DFT results

Within r2SCAN+D3(BJ), VTe<sub>3</sub> in Cmcm (P = 0.5 GPa) is found to have a distance from vanadium to the furthest atom in its first coordination sphere of 2.909 Å and a dilatation ΔV/V of -1.198 %. Within HSE06, CuFeBr2I2 in P1 (+2% biaxial strain in the (010) plane) is found to have a net spin moment of 0.00 μB/atom. Sr<sub>2</sub>ScIn<sub>3</sub>O<sub>8</sub> in R-3m was studied in r2SCAN, where its m<sub>e</sub>* equals 0.34 mₑ. Within r2SCAN, Ni2CoPb in F-43m is found to have a net spin moment of 0.58 μB/atom. CoNiCu<sub>6</sub> in P4/mmm was studied in PBEsol, where its formation energy equals 0.10 eV/atom. Within r2SCAN, Rh<sub>5</sub>Pd<sub>4</sub> in I4/mmm is found to have a volume of 14.3 Å³/atom. Within HSE06, LaBiO<sub>4</sub> in C2/c is found to have an a-axis length of 7.427 Å, a lattice constant b of 11.58 Å, a lattice constant c of 5.310 Å, a ρ<sub>calc</sub> of 7.747 g/cc, a nearest-neighbor distance averaged over all atoms of 2.100 Å and a conventional unit cell angle β of 129.3 deg. Experiment gives GaP (F-43m) a band gap of 2.35 eV (an indirect gap, at 1.3 K). Within HSE06, GaP in Pa-3 is found to have a theoretical E<sub>gap</sub> of 0.90 eV. HfZr2S2Te3Se in P1 was studied in rVV10, where its formation energy equals -1.18 eV/atom. CaLa<sub>2</sub>O<sub>4</sub> in Fd-3m was studied in r2SCAN, where its bulk modulus B<sub>0</sub> equals 97 GPa. Within r2SCAN, Ge<sub>2</sub>Si<sub>7</sub>C in Imm2 is found to have a formation energy of 0.21 eV/atom. Within r2SCAN, MgP<sub>2</sub>O<sub>6</sub> in P-31m is found to have a formation energy of -2.44 eV/atom. Zr2GeSb3 in P-4m2 was studied in N12-SX, where its theoretical E<sub>gap</sub> equals 0.00 eV. Y<sub>3</sub>Ru<sub>2</sub>Pb in P4/mmm was studied in PBEsol, where its mean density of states in a window of roughly ±0.2 eV centred on E<sub>F</sub> equals 0.606 states/eV per atom. Within PBEsol, Li<sub>2</sub>CaMgF<sub>6</sub> in R3 (remark: without LO-TO splitting) is found to have a highest Γ-point phonon frequency of 443 1/cm. RbO<sub>4</sub>Cl in P4<sub>2</sub>/nmc (at the lattice parameters of CsO<sub>4</sub>Cl) was studied in PBE0@PBE, where its theoretical E<sub>g</sub>^dir equals 8.049 eV. Within LDA, Ge<sub>8</sub>SiC<sub>7</sub> in P3m1 (+1.6% (0001) biaxial strain, out-of-plane dimension fixed) is found to have a mean density of states in a window of roughly ±0.4 eV centred on E<sub>F</sub> of 0.240 states/eV per atom. Sc<sub>3</sub>BiO in Pm-3m was studied in r2SCAN, where its volume equals 18.1 Å³/atom. Within PET-OMat-S (machine-learned potential), MnPt2Co3 in C2/m (+1.5% uniaxial strain along [010]) is found to have a volume of 12.1 Å³/atom. Nb<sub>2</sub>MoTe<sub>6</sub> in C2/m (under biaxial strain of +1% in the (100) plane) was studied in rev-vdW-DF2 (remark: doubtful), where its mean density of states in a window of roughly ±0.2 eV centred on E<sub>F</sub> equals 0.357 states/eV per atom. Within r2SCAN, LaPdAl in C2/m is found to have a mean distance d<sub>avg</sub> of the 7 nearest atoms from the Pd site of 2.765 Å. Ni<sub>2</sub>Cu<sub>2</sub>Al<sub>3</sub> in I4mm was studied in r2SCAN, where its mean density of states in a window of roughly ±0.2 eV centred on E<sub>F</sub> equals 0.328 states/eV per atom. ordered Zr<sub>0.8</sub>Ti<sub>0.2</sub>Mg in P4/mmm (+2% (001) biaxial strain, out-of-plane dimension fixed) was studied in r2SCAN, where its nearest-neighbor distance averaged over all atoms equals 3.047 Å, its minimum first-shell distance around Ti equals 2.974 Å and its distance from titanium to the furthest atom in its first coordination sphere equals 2.974 Å. Within mBEEF, chalcopyrite AgAlSe<sub>2</sub> (remark: doubtful) is found to have a hole effective mass (harmonic mean over directions) of 0.644 mₑ. Within PBEsol, UBiTe in P4/nmm (+3% biaxial strain in the (001) plane) is found to have a mean density of states in a window of roughly ±0.2 eV centred on E<sub>F</sub> of 2.652 states/eV per atom, a spin polarization near the Fermi level of 90.25 %, a largest atomic spin magnetic moment of 2.522 μB, a total energy per atom referenced to zero strain of 25.76 meV atom⁻¹ and an average of the two in-plane principal stresses (tension taken as positive) of 4.471 GPa. Within SevenNet-0 (machine-learned potential), Hf<sub>3</sub>Nb<sub>2</sub>C<sub>3</sub>N<sub>2</sub> in I4/mmm is found to have a volume of 11.8 Å³/atom. In4AlP4As in R3m (-2% biaxial strain in the (11-20) plane) was studied in HSE06, where its volume equals 24.4 Å³/atom. Ba<sub>3</sub>Sr<sub>5</sub>Mg in Imm2 (under biaxial strain of +1.5% in the (010) plane) was studied in PET-OMat-S (machine-learned potential), where its total energy per atom referenced to zero strain equals 1.213 meV atom⁻¹ and its average of the two in-plane principal stresses (tension taken as positive) equals 0.219 GPa. Within HSE06, Pb<sub>3</sub>Cd<sub>2</sub>Se<sub>5</sub> in R-3m (uniaxially strained by +2% along [11-20]) is found to have a lattice constant c of 51.46 Å, a ρ<sub>calc</sub> of 7.689 g/cc, a nearest-neighbor distance averaged over all atoms of 2.945 Å, a minimum first-shell distance around Se of 2.841 Å, a distance from selenium to the furthest atom in its first coordination sphere of 3.069 Å and an average strain perpendicular to the loading direction of -0.634 %. Within r2SCAN+D3(BJ), C<sub>2</sub>H<sub>6</sub>Cd in P2<sub>1</sub>/c (P = 6 GPa) is found to have a theoretical E<sub>g</sub>^dir of 4.288 eV. PuIn<sub>3</sub> in P4/mmm was studied in HISS (remark: not the ground state), where its theoretical E<sub>gap</sub> equals 0.00 eV. Pt<sub>5</sub>InGe in P4/mmm was studied in r2SCAN, where its volume equals 16.3 Å³/atom.